{"formula": "NaBCl4", "sg": "I41/a", "xc": "r2SCAN+rVV10", "ΔE_f [eV/atom]": -1.44}
{"formula": "B1 P1 S4", "sg": "I-4", "xc": "r2SCAN", "volume per atom [Å³ per atom]": 19.2, "expt.": "B1 P1 S4 (I222): volume 22.15 Å³/atom (diffraction)"}
{"formula": "N2 Na1 Nb1", "sg": "R-3m", "xc": "r2SCAN", "calculated band-gap energy [eV]": 1.34}
{"formula": "Sb1 Si1 Zr1", "sg": "P4/nmm", "xc": "r2SCAN+rVV10, from the optical spectrum", "free-carrier plasma frequency ω_p [eV]": 4.36}
{"formula": "ZrAuAl", "sg": "F-43m", "xc": "PBEsol, Reuss's bound at 300 K", "Reuss-averaged bulk modulus at 300 K (PBEsol) [GPa]": 125}
{"formula": "Li2ThP2", "sg": "P-3m1", "case": "temperature: 600, doping: 21", "xc": "scattering in proportion to the density of states in r2SCAN with spin-orbit coupling", "Seebeck coefficient α with DOS-proportional scattering at an n-type doping level of 10²¹ cm⁻³ and 600 K [uV/K]": -78, "thermopower at 600 K for hole doping of 10²¹ cm⁻³ in the DOS scattering model [uV/K]": 99}
{"formula": "Ga4 Se3 Sn1 Te1", "sg": "Pnma", "xc": "HSE06", "calculated band-gap energy [eV]": 1.83}
{"formula": "K2TlAs5S9", "sg": "P1", "xc": "an optimally tuned hybrid with spin-orbit coupling", "calculated band-gap energy [eV]": 2.91}